Crystal & Symmetry & System & Functional & Remark & Volume [Å³/atom] & measured \\
\hline
LaPdCu4 & #65 & - & r2SCAN meta-GGA & - & 15.9 & - \\
MgNi2Ga & #123 & - & SevenNet-l3i5 (machine-learned potential) & - & 13.0 & - \\
Pd2Si & I4/mmm & - & MACE-MPA-0 (machine-learned potential) & doubtful & 15.7 & Pd2Si (P-62m): volume = 13.94 Å³/atom (diffraction) \\
PdPtAg2 & #22 & - & PET-MAD-S 1.6 (machine-learned potential) & - & 16.1 & - \\
LiCuGa2Se4 & #82 & - & rev-vdW-DF2 & - & 23.1 & - \\
ZnCN2 & #122 & -1% axial strain in the [110] direction & r2SCAN meta-GGA & - & 13.0 & unstrained ZnCN2 (I-42d): volume = 13.16 Å³/atom (293 K, diffraction) \\
HfSi2GeO8 & #35 & - & optB88-vdW & - & 9.5 & - \\
TiTaMo4 & #65 & - & PET-MAD-S 1.6 (machine-learned potential) & - & 16.2 & - \\
SrZrF6 & P312 & - & r2SCAN meta-GGA & - & 18.2 & - \\
TiPtS2Se2 & #164 & - & DFT-LDA & - & 18.5 & - \\
AgInTe2 & #122 & under biaxial strain of -1.6% in the (100) plane & HSE06 hybrid DFT & - & 33.8 & unstrained AgInTe2 (I-42d): volume = 33.02 Å³/atom (diffraction) \\
PbCd5Te6 & R3 & - & PBEsol+D3(BJ) & - & 34.8 & - \\
Ta5Cr & C2/m & - & HSEsol & - & 16.7 & - \\
BaBi2Te4 & #166 & - & vdW-DF3-opt1 & - & 36.3 & - \\
alpha-GeSe & - & under biaxial strain of -0.5% in the (001) plane & rVV10 & - & 24.9 & unstrained GeSe (Pnma): volume = 22.91 Å³/atom (diffraction) \\
Zn8SeTe7 & P3m1 & -2% biaxial strain in the (10-10) plane & Stillinger-Weber (force field) & - & 27.1 & - \\
Ba4Pt4ZnCd3 & #44 & - & BEEF-vdW & - & 29.4 & - \\
BaPdAgCd & #160 & - & TPSS & - & 26.8 & - \\
Ag2ZnSiSSe3 & #8 & under biaxial strain of -0.8% in the (100) plane & r2SCAN meta-GGA & - & 23.0 & - \\
CaZnAl & C2/m & - & r2SCAN+SOC & - & 21.5 & - \\
A15 Fe & Pm-3n & - & SevenNet-l3i5 (machine-learned potential) & - & 11.5 & Fe (Im-3m): volume = 11.73 Å³/atom (diffraction) \\
rock salt CdSe & - & under biaxial strain of -1% in the (001) plane & PET-MAD-S 1.6 (machine-learned potential) & - & 22.6 & unstrained CdSe (P63mc): volume = 28.05 Å³/atom (diffraction) \\
ScBiO3 & C2/m & - & DFT (PBEsol) & - & 14.1 & ScBiO3 (C2): volume = 13.73 Å³/atom (diffraction) \\
InGa2AlAs4 & #25 & - & DFT-LDA & - & 23.5 & - \\
SbS2 & #5 & - & DFT-LDA & - & 21.9 & - \\
InGaSSe & P3m1 & - & vdW-DF3-opt1 & - & 25.0 & - \\
ZrNi5 & #65 & - & r2SCAN+rVV10 & - & 11.9 & - \\
GaAl3N3As & #160 & - & vdW-DF3-opt1 & - & 13.1 & - \\
KLi5H4At2 & #21 & - & DFT (PBEsol) & - & 16.8 & - \\
Y2NiGe & #38 & - & DFT (PBEsol) & - & 21.0 & - \\
Ge2MgS2Te & #156 & - & HSEsol+SOC & - & 21.5 & - \\
Nb2TiMo & #216 & - & r2SCAN meta-GGA & - & 16.9 & - \\